Simulation summary

Experiment gives Nb2SnC (P63/mmc) a bulk modulus of 180 GPa (MAX phase).
Task: estimate the PET-OMat-S (machine-learned potential) result for niobium tin carbide MAX phase (#194).
Answer: bulk modulus K 157 GPa

As measured, NiSi (Pnma) at ambient pressure has a volume of 12.10 Å³/atom (diffraction).
Q: What does PBEsol give for MnP-type nickel monosilicide (#62) (at 2 GPa)?
A: The cell volume per atom is 11.7 Å³/atom.

Task: estimate the r2SCAN result for Si$_3$C$_2$Ge (#156).
Answer: density of electronic states g(E) within roughly 0.2 eV on either side of the Fermi level 0.202 states/eV per atom

Task: estimate the PBE+U result for SnMn3O7 (P21/m).
Answer: lattice parameter a 6.452 Å, unit cell dimension b 3.689 Å, lattice constant c 10.63 Å and angle β between the conventional lattice vectors a and c 99.00 degrees

Q: What does LDA give for CdHgAsI (#156) (remark: doubtful: it includes the strain energy of another functional's geometry)?
A: The ΔH$_f$ is -0.25 eV per atom.

Q: What does MACE-MPA-0 (machine-learned potential) give for the Nb-Co compound NbCo$_3$ (#221) (on the lattice of NbRu3)?
A: The longitudinal wave velocity of the polycrystalline aggregate is 3.876 km/s, the transverse wave speed c$_T$ in a polycrystalline solid is 2.357 km/s and the θ$_D$ from the mean sound velocity is 313.9 K.

Q: What does PBE give for CdZnSSe (Pmm2)?
A: The θ$_D$ from the mean sound velocity is 242.3 K.

Experiment gives ZnSe0.5Te0.5 (alloy, F-43m) a band gap of 2.12 eV.
Task: estimate the r2SCAN result for Zn$_2$SeTe (#160).
Answer: calculated min. direct gap 1.092 eV

As measured, Pt3Fe (Pm-3m) has a formation enthalpy of -82.6 kJ/mol (give or take 0.024).
Task: estimate the MS2 result for L12 Pt3Fe (Pm-3m) (remark: not the ground state; doubtful: it includes the strain energy of another functional's geometry).
Answer: ΔH$_f$ -0.21 eV per atom

Q: What does HSE06@PBE give for HfMoO$_5$ (hafnium molybdenum oxide) (#31) (at 6 GPa)?
A: The calculated band gap is 2.33 eV.

Q: What does PET-MAD-S 1.6 (machine-learned potential) give for Sc2GaN3 (P-3m1) (-0.8% uniaxial strain along [11-20])?
A: The strain energy per atom is 0.785 meV/atom and the applied uniaxial stress (σ > 0 for tension) is -2.884 GPa.

In the lab, PbSe (Fm-3m) shows a volume of 28.67 Å³/atom (298 K, diffraction).
Task: estimate the LDA result for rocksalt lead monoselenide.
Answer: cell volume per atom 27.0 Å³/atom